- hexagonal Ti4CrAlC2 (#187), magnesium dopant on a titanium site (site 1 of 2), x_Mg = 25%: PBEsol+DMFT largest lasting moment of a d shell in the paramagnet 4.248 μB, largest instantaneous moment of a d shell 4.358 μB
- tetragonal FeGa3 (#136), bismuth dopant on an iron site, on 1 of 8 sublattice sites: r²SCAN mean distance from the doped site to its 9 nearest neighbours 3.094 Å, change in volume per atom 8.277 %
- monoclinic Pt5Se7Te3 (#8), neutral selenium self-interstitial, 45-atom supercell: r2SCAN+D3(BJ) largest shift of a host atom 0.859 Å
- orthorhombic SrCuZn3 (#63): PET-OMat-S (machine-learned potential) shear modulus (Hill average) 12.20 GPa, Young's modulus (Hill average) 33.80 GPa, Poisson's ratio (Hill average) 0.386, longitudinal speed of sound in a polycrystal 3.381 km/s, transverse speed of sound in a polycrystal 1.458 km/s, elastic Debye temperature 180.4 K
- orthorhombic Ta5Nb3W8 (#35): HSE12s+SOC density of states within about 0.4 eV of the Fermi level 0.712 states/eV per atom
- orthorhombic WSSe (#62), neutral sulfur vacancy, 24-atom supercell: HSE06+D3(BJ) calculated widest gap near the Fermi level 0.945 eV, calculated gap between filled and empty levels 0.945 eV [measured: WSSe (P3m1): optical gap = 1.89 eV (film, 1 layer, 4 K, reflectance contrast and photoluminescence)]
- MgNiSi (Pnma): HISS density of states within about 0.4 eV of the Fermi level 0.253 states/eV per atom
- tetragonal CrIr2Rh (100) surface (#119), 3.8 Å thick layer: r²SCAN (remark: doubtful) work function 4.7 eV